First-principles data

Ca2Ge2Se3Te3 (space group Cm), (010) slab, 9.6 Å thick film by DFT (PBEsol) => computed lowest direct bandgap 0.835 eV
AlN (space group F-43m), (110) surface, 9.3 Å film by DFT (r2SCAN) => computed lowest direct bandgap 3.420 eV [measured: AlN (F-43m): smallest direct gap 5.93 eV (film, spectroscopic ellipsometry)]